First-principles data

gamma-GaSe, two-dimensional structure, 1 layer; r2SCAN+D3(BJ) (remark: doubtful: it includes the strain energy of another functional's geometry); formation energy: -0.64 eV/atom
WC-type NbN; GGA-PBE; formation energy: -1.17 eV/atom; vs experimental value: NbN (phase not stated): formation enthalpy -235.1 kJ/mol (298 K)
BaMoS4 (I41/a); PET-OMat-S (machine-learned potential); formation energy: -1.01 eV/atom
HfSnGe₃SiN₈ (Pm); AM05; formation energy: -0.42 eV/atom
herzenbergite (SnS); PET-OMat-S (machine-learned potential); formation energy: -0.46 eV/atom; vs experimental value: formation enthalpy -0.518 eV/atom (298 K)
CdHgZnTe₃ (Imm2); WC (remark: doubtful: it includes the strain energy of another functional's geometry); formation energy: -0.23 eV/atom
Na₂PdI₂Br₄ (I4/mmm); LDA; formation energy: -1.00 eV/atom
Ge₂CO₂ (I4̄m2), two-dimensional structure, 1 layer; PBE+D3; formation energy: -0.56 eV/atom
K₄ZnAsP (R3m); r²SCAN; formation energy: -0.56 eV/atom
Mn₂SbBi (P6̄m2); WC (remark: doubtful: it includes the strain energy of another functional's geometry); formation energy: 0.17 eV/atom
In3AsSb2 (I-4m2); LDA (remark: doubtful: it includes the strain energy of another functional's geometry); formation energy: -0.11 eV/atom
FeWCoNi (Cmme); LAK (remark: doubtful: it includes the strain energy of another functional's geometry); formation energy: 0.29 eV/atom
SnSiO₄ (Cmmm); GGA-PBE (remark: doubtful: it includes the strain energy of another functional's geometry); formation energy: -1.92 eV/atom
HfZrTi₆N₈ (Amm2); SevenNet-0 (machine-learned potential); formation energy: -1.77 eV/atom
PdPt3Ge2Si2 (Pm); GGA-PBEsol; formation energy: -0.62 eV/atom
Mn₃Cu₃Sn₂ (Amm2); AM05 (remark: doubtful: it includes the strain energy of another functional's geometry); formation energy: 0.13 eV/atom
ZrV₂CN₂ (P3m1); PW91 (remark: doubtful: it includes the strain energy of another functional's geometry); formation energy: -1.13 eV/atom
Ag2IBr (P4/nmm); GGA-PBE; formation energy: -0.33 eV/atom
Ta4N4Se3S (I4mm); GGA-PBEsol; formation energy: -0.87 eV/atom
W₃MoSe₄Te₄ (Cm); PET-OMat-S+D3(BJ) (machine-learned potential); formation energy: -0.34 eV/atom
FeCoNi₄B₆ (Cm); r²SCAN (remark: doubtful: it includes the strain energy of another functional's geometry); formation energy: -0.25 eV/atom
perovskite CaMnO₃ (Pnma); LAK (remark: not the ground state; doubtful: it includes the strain energy of another functional's geometry); formation energy: -2.62 eV/atom; vs experimental value: formation enthalpy -1238 kJ/mol (powder)
Mg₂Zn₂TeSe₃ (R3m); optB88-vdW (remark: doubtful: it includes the strain energy of another functional's geometry); formation energy: -0.88 eV/atom
α-MoB; PET-OMAD-S (machine-learned potential); formation energy: -0.56 eV/atom; vs experimental value: formation enthalpy -103.9 kJ/mol (powder, 298 K)
Al₆As₅P (Cm); PBEsol+D3 (remark: doubtful: it includes the strain energy of another functional's geometry); formation energy: -0.46 eV/atom
InGaAlP3 (P3m1); revPBE (remark: doubtful: it includes the strain energy of another functional's geometry); formation energy: -0.41 eV/atom
HfV3 (Cmmm); GGA-PBEsol; formation energy: 0.18 eV/atom
MgCuSn (F-43m); GGA-PBEsol; formation energy: -0.20 eV/atom
monoclinic Cu2GeS3 (Cc); LDA (remark: doubtful: it includes the strain energy of another functional's geometry); formation energy: -0.44 eV/atom; vs experimental value: formation enthalpy -213.7 kJ/mol (298 K, EMF)
Mo2S3Se (P21/m), sheet, 1 layer; LDA (remark: doubtful: it includes the strain energy of another functional's geometry); formation energy: -0.96 eV/atom
MgIn₂TiN₄ (P6̄m2); rSCAN (remark: doubtful: it includes the strain energy of another functional's geometry); formation energy: -0.56 eV/atom
Pb4HfZrSn2O12 (Amm2); GGA-PBE (remark: doubtful: it includes the strain energy of another functional's geometry); formation energy: -1.92 eV/atom